First-principles data

ScKSeTe in R3m, rhombohedral
functional: DFT (PBEsol)
directionally averaged hole effective mass (harmonic mean): 0.300 mₑ

ZnMgO₂ in R3m, rhombohedral
functional: DFT (PBEsol)
remark: without LO-TO splitting
highest optical phonon frequency at Γ: 608 cm⁻¹

Ga₄CaO₇ in C2/c, monoclinic
functional: r2SCAN meta-GGA
cell parameter a: 13.15 Å
cell parameter along the b axis: 9.147 Å
cell parameter along the c axis: 5.636 Å
crystal density: 4.366 g/cm³
avg. NN distance rNN: 1.873 Å
conventional unit cell angle β: 104.8 deg

Pt8SeS7 in P1, -0.8% uniaxial strain along [010]
functional: r2SCAN meta-GGA
calculated minimum vertical band gap: 0.387 eV

FeOsBaO₆ in P-31m, trigonal
functional: r2SCAN meta-GGA
remark: doubtful: it includes the strain energy of another functional's geometry
enthalpy of formation: -1.63 eV atom⁻¹

UBa₂P₂O₁₀ in C2/m, monoclinic, +0.75% biaxial strain in the (100) plane
functional: r2SCAN meta-GGA
calculated minimum vertical band gap: 2.517 eV

Mn3Al3SiGe2 in Aem2
functional: HSE06 hybrid DFT
calculated bandgap: 1.92 eV

Cu₄Pt₅Mo in P4/mmm, tetragonal
functional: SOGGA
electronic density of states near the Fermi level (within about 0.2 eV): 0.807 states/eV per atom

CsRbO2 in Aem2, C2 order with 50% unlike pairs
functional: SevenNet-l3i5 (machine-learned potential)
volume per atom: 24.9 Å^3/atom

Co₃WSi₅ in I-4m2, tetragonal
functional: HSE06 hybrid DFT
electronic density of states near the Fermi level (within about 0.2 eV): 0.174 states/eV per atom

Cu₃Ru₂ in R-3m, rhombohedral
functional: r2SCAN meta-GGA
enthalpy of formation: 0.14 eV atom⁻¹

CH₃N₃O₂S in P-1, triclinic, at 1.5 GPa
functional: rVV10
volume per atom: 10.3 Å^3/atom
experiment: CH3N3O2S (P-1) at ambient pressure: volume = 11.45 Å³/atom (120 K, diffraction)